| Formula | Space group | System | Method | Remark | Result | experiment |
|---|---|---|---|---|---|---|
| ordered Sn₀.₅Si₀.₅ | #119 | (100) face, 13.4 Å film | DFT-PBE | - | DOS near EF (about ±0.2 eV) 0.525 states/eV per atom | - |
| WGeSi | #107 | In replacing Ge, 1 in 9 | DFT-PBE | - | DOS near EF (about ±0.4 eV) 0.220 states/eV per atom | - |
| TaVO₅ | #11 | (010) face, 9.3 Å film | DFT-HSE06 | - | electron affinity 4.8 eV | - |
| Th2S3-type Ti2O3 | Pnma | (100) surface, 7.8 Å film | DFT (LDA) | - | WF 5.1 eV | Ti2O3 (R-3c): work function 3.9 eV (single crystal, (10-12) face, UHV cleaved) |
| tetragonal SrMoO₄ | - | - | DFT-r2SCAN | - | unit-cell edge length a 5.412 Å; c lattice constant 11.98 Å | a = 5.394, c = 12.02 Å (tetragonal) |
| AgAu₃As₄O₁₂ | #5 | - | PBE+D4 | - | average electron effective mass 0.73 m0 | - |
| Fe₂PCl | - | Si replacing P in a sheet, 25% Si | DFT (LDA) | doubtful | WF 5.4 eV | - |
| AlB2-type MnB₂ | - | Cl replacing B, 1 in 16 | PET-OMat-S (machine-learned potential) | - | ΔE_sub 5.0 eV | - |
| GeSb2Te4 | - | neutral Te vacancy (next to 3 Ge and 3 Sb) in a sheet, 28-atom cell, from the pure elements | DFT-r2SCAN | doubtful: it includes the strain energy of another functional's geometry | formation energy 1.6 eV | - |
| LuYO₃ | #156 | Ba replacing Lu, under +1% of biaxial strain in the (0001) plane, 1 in 6 | DFT-PBEsol | - | ΔE_sub 5.8 eV | - |
| Ga2PSb | P3m1 | - | DFT-r2SCAN | - | unit-cell edge length a 4.081 Å; c lattice constant 6.764 Å; volumetric mass density 4.974 g/cm^3; average nearest-neighbor distance 2.442 Å; minimum nearest-neighbour distance 2.368 Å | - |
| Zr₂CoP | #11 | - | DFT-PBE | - | unit-cell edge length a 5.261 Å; unit-cell parameter b 3.643 Å; c lattice constant 7.428 Å; volumetric mass density 6.773 g/cm^3; average nearest-neighbor distance 2.487 Å; lattice angle β of the conventional cell 110.3 degrees | - |
| TaW₂Mo₂N₅ | #156 | O replacing N (next to 3 Mo and 3 W), 1 in 20 | DFT-PBE | - | unit-cell edge length a 2.896 Å; c lattice constant 14.47 Å; doped-site bond distance d_avg, averaged over the 6 nearest neighbours 2.337 Å; ΔV/V (per-atom volumes) 0.930 % | - |
| Pt₂Ni₃ | - | (100) thin film, about 8 Å thick ({211} on the underlying cubic axes), with Mn for the outermost Pt | DFT-PBEsol | - | total magnetic moment per atom 1.3 μB per atom | - |
| BiSbSe3 | R3m | sheet, 1 layer | DFT-r2SCAN | doubtful | electron affinity 4.9 eV | - |
| R8 Ge | R-3 | (10-10) surface, 6.5 Å film, hydrogen-capped | DFT-PBE | - | IP 4.8 eV | - |
| Sb₄SSe₂Te₃ | - | Bi replacing Se (6-fold site) in a sheet, 1 in 4 | r²SCAN+rVV10 | doubtful | net spin magnetisation per cell 1 μ_B; max. atomic spin moment ms 0.168 μ_B | - |
| Co₂Ag | #139 | (110) face, 5.7 Å film | PET-OMat-S (machine-learned potential) | - | E_surf 1.5 J m⁻² | - |
| CdGeBr₆ | - | ultrathin sheet | DFT-r2SCAN | - | IP 7.3 eV | - |
| RuIrO₄ | #65 | (010) face, 6.3 Å film | DFT-r2SCAN | - | average nearest-neighbor distance 1.939 Å; extent of the slab's atomic coordinates along the surface normal 5.741 Å; minimum nearest-neighbour distance 1.874 Å | - |
| In2Ga2SSe3 | Cm | - | PET-OMAD-S+D3(BJ) (machine-learned potential) | - | heat of formation -0.5 eV atom⁻¹ | - |
| TiO₂ | #62 | - | DFT-PBEsol | - | volume per atom 17 Å³/atom | TiO2 (P42/mnm): volume 10.39 Å³/atom (300 K, diffraction) |
| CuCdAsBr | - | neutral Cu vacancy defect in a sheet, 36-atom cell, from the pure elements | DFT-PBEsol | doubtful | formation energy 0.4 eV | - |
| HfTiSi2 | P21/m | (010) surface, 9.3 Å film | MACE-MPA-0 (machine-learned potential) | - | E_surf 1.9 J m⁻² | - |